K2Li2P2O7 in C2/c by DFT (r2SCAN) -> average QTAIM charge of K 0.87 e, average QTAIM charge of Li 0.91 e, average QTAIM charge of P 3.85 e, average QTAIM charge of O -1.61 e
Sn₂AsTe in R3̄m by r²SCAN+rVV10 (remark: metallic, and in good metals electrons carry most of the heat) -> electronic part of the thermal conductivity (WF law, r2SCAN, 300 K) 17 W/m-K, ratio of bulk modulus to shear modulus 2.73, longitudinal sound velocity 3.62 km/s, sound velocity vT (shear mode) 1.80 km/s, Debye sound velocity vD 2.01 km/s, ΘD 200 K, theoretical minimum κL 0.44 W/m-K
Au₆Pd₂Ta in C2/m by DFT (r2SCAN) -> mean atomic volume 16.9 Å^3/atom
Y₂La in P3̄m1 by DFT (r2SCAN) -> shear modulus G 21.0 GPa, E-modulus 52.0 GPa, Poisson's ratio (μ) 0.24, density ρ 5.02 g/cm^3, bulk modulus B 33.1 GPa, AU 1.9
AgPdMgSr in R3m by DFT (r2SCAN) -> electric field gradient Vzz at Ag 8.15 ×10²¹ V/m², EFG asymmetry parameter η at the Ag site 0.00
Pt₉CrTa₂ in P4/mmm by DFT (r2SCAN) -> bulk modulus 255 GPa
RbSr(CO3)F in P-6m2 by DFT (r2SCAN) -> electron band mass 0.58 m_0
Mn₄Cu₃BiO₁₂ in Im3̄ by r²SCAN+U -> net spin moment 0.50 Bohr magnetons per atom
CaAgAu4In2 in R-3m by DFT (r2SCAN) -> E_f -0.37 eV per atom
GaCr₃ in Fm3̄m by DFT (r2SCAN) -> unscreened Drude ħω_p 1.69 eV, energy of the lowest-lying plasmon 15.35 eV, fraction of incident sunlight absorbed by an opaque specimen 49 %, T_vis of a 10 nm film 26 %, average interband dielectric loss factor ε″ over the 800–2500 nm band 31
C₁₄H₂₆AuF₆N₁₀Ni₂O₄P in P1̄ by r²SCAN+rVV10 -> elastic stiffness C11 26.0 GPa, elastic stiffness C12 14.4 GPa, elastic stiffness C13 13.3 GPa, elastic stiffness C22 23.9 GPa, elastic stiffness C23 13.5 GPa, elastic stiffness C33 26.6 GPa
Cu2GeTe3 in Cc by r²SCAN+rVV10 -> elastic stiffness C11 102 GPa, elastic stiffness C12 39.1 GPa, elastic stiffness C13 34.5 GPa, elastic stiffness C22 102 GPa, elastic stiffness C23 34.5 GPa, elastic stiffness C33 103 GPa
BeKP in C2/m by DFT (r2SCAN) -> energy offset between the first and second valence bands 0.16 eV
TaNbNi in Fddd by DFT (r2SCAN) -> interband ε2 at 0.5 eV 117, interband ε2 at 0.75 eV 83, interband ε2 at 1 eV 61, interband ε2 at 1.25 eV 45, interband ε2 at 1.5 eV 32, interband ε2 at 2 eV 24
dicesium uranium hexachloride in P3̄m1 by r²SCAN+U -> E_f -2.29 eV per atom [measured: formation enthalpy -1994 kJ/mol (298 K, solution calorimetry in hydrochloric acid)]
Hf₃GeO₈ in P4̄3m by DFT (r2SCAN) -> number of electrons in occupied 2p states per O atom 5.0, centre of gravity of the occupied O 2p states with respect to the top of the valence band -2.55 eV
AlGa₂Pd₄Ca in R3̄m by DFT (r2SCAN) -> interband ε2 at 0.5 eV 75, interband ε2 at 0.75 eV 29, interband ε2 at 1 eV 16, interband ε2 at 1.25 eV 13, interband ε2 at 1.5 eV 10, interband ε2 at 2 eV 9.8
AlIrMg in P6̄2m by DFT (r2SCAN) -> wavelength at the reflectance minimum 630 nm, reflectance at the dip 59 %
Nb₂TiSb in Ama2 by DFT (r2SCAN) -> DOS at the Fermi level (SOC included) 1.17 per eV per atom
CaCsPSe₄ in P2₁/m by r²SCAN+rVV10 -> m*_DOS (electrons) 0.69 m_0, effective density of states at the conduction band edge at 300 K 1.4e+19 per cm³, energy separation between the two lowest conduction bands 0.26 eV, mh* 1.5 m_0, hole DOS effective mass 3.9 m_0, effective valence band density of states (300 K) 1.9e+20 per cm³
C13H22O4 in P-1 by r²SCAN+rVV10 -> E_f -0.31 eV per atom
Sc3Fe2Ga6 in Pnma by DFT (r2SCAN) -> plasma frequency ωp 0.96 eV, RMS Fermi velocity 1.14 ×10⁵ m/s, electrical resistivity times electron MFP 66.7 ×10⁻¹⁶ Ω m², smallest principal plasma frequency 0.92 eV, largest principal plasma frequency 0.99 eV, product of resistivity and electron mean free path along the most favourable axis 63.2 ×10⁻¹⁶ Ω m²
Ta₃Ge in I4̄ by DFT (r2SCAN) -> worst-axis resistivity scaling figure of merit ρ0 × λ 42.2 ×10⁻¹⁶ Ω m²
Co₂K₆O₇ in P2₁/c by r²SCAN+U -> average QTAIM charge of K 0.84 e, average QTAIM charge of Co 1.66 e, average QTAIM charge of O -1.19 e